copper vanadium oxide CuVO<sub>4</sub> (#15); r2SCAN+U; ΔE<sub>f</sub> -1.5 eV atom⁻¹
Au (gold) (#164); r2SCAN+rVV10; ΔE<sub>f</sub> 0.1 eV atom⁻¹
palladium gallium aluminum oxide PdGa<sub>5</sub>Al<sub>3</sub>O<sub>14</sub> (#1); DFT-r2SCAN; ΔE<sub>f</sub> -2.2 eV atom⁻¹
Cu16In8Al7ReS32 (P-4); r2SCANh; ΔE<sub>f</sub> -0.8 eV atom⁻¹
zinc palladium telluride Zn<sub>15</sub>PdTe<sub>15</sub> (#31); DFT-r2SCAN; ΔE<sub>f</sub> -0.5 eV atom⁻¹
MgTi4C2N3 (Immm); DFT-r2SCAN; ΔE<sub>f</sub> -1.4 eV atom⁻¹
InSb (indium antimonide) (#164); r2SCAN+rVV10; ΔE<sub>f</sub> -0.1 eV atom⁻¹ [expt.: InSb (F-43m): formation enthalpy -30.5 kJ/mol]
InGe<sub>4</sub>SbTe<sub>6</sub> (#164); r2SCAN+rVV10; ΔE<sub>f</sub> -0.1 eV atom⁻¹
erbium scandium sulfide ErScS<sub>3</sub> (#62); DFT-r2SCAN; ΔE<sub>f</sub> -2.3 eV atom⁻¹
zinc beryllium telluride ZnBeTe<sub>2</sub> (#33); r2SCAN+rVV10; ΔE<sub>f</sub> -0.5 eV atom⁻¹
Z-phase CrTaN (#129); DFT-r2SCAN; ΔE<sub>f</sub> -0.8 eV atom⁻¹
hafnium palladium antimonide Hf<sub>3</sub>PdSb<sub>7</sub> (#25); DFT-r2SCAN; ΔE<sub>f</sub> -0.4 eV atom⁻¹
TiAs<sub>2</sub>O<sub>5</sub> (#5); DFT-HSE06; ΔE<sub>f</sub> -1.9 eV atom⁻¹
Rb<sub>2</sub>LuHfO<sub>3</sub>N (#62); r2SCAN+rVV10; ΔE<sub>f</sub> -2.6 eV atom⁻¹
Tm6Ta5C11 (P2/m); DFT-r2SCAN; ΔE<sub>f</sub> -0.7 eV atom⁻¹
sodium copper rhenium chloride NaCuReCl<sub>6</sub> (#4); r2SCAN+rVV10; ΔE<sub>f</sub> -1.1 eV atom⁻¹
CsAgSn15Te15 (P1); r2SCAN+rVV10; ΔE<sub>f</sub> -0.3 eV atom⁻¹
Sr<sub>3</sub>(BO<sub>3</sub>)<sub>2</sub> (strontium orthoborate) (#167); DFT-r2SCAN; ΔE<sub>f</sub> -3.1 eV atom⁻¹
potassium bismuth oxide KBiO<sub>2</sub> (#15); BEEF-vdW; ΔE<sub>f</sub> -1.4 eV atom⁻¹
silver zinc aluminum selenide AgZn<sub>2</sub>AlSe<sub>4</sub> (#121); DFT-HSE06; ΔE<sub>f</sub> -0.8 eV atom⁻¹
Pd8Be7Al (Pm-3m), no spin; DFT-r2SCAN; ΔE<sub>f</sub> -0.6 eV atom⁻¹
Sb(TeO3)Cl (Pnma); r2SCAN+D4; ΔE<sub>f</sub> -1.2 eV atom⁻¹
barium iron boride BaFe<sub>4</sub>B<sub>4</sub> (#86); DFT-PBEsol; ΔE<sub>f</sub> -0.2 eV atom⁻¹
chalcopyrite BeSnAs<sub>2</sub>; r2SCAN+rVV10; ΔE<sub>f</sub> -0.3 eV atom⁻¹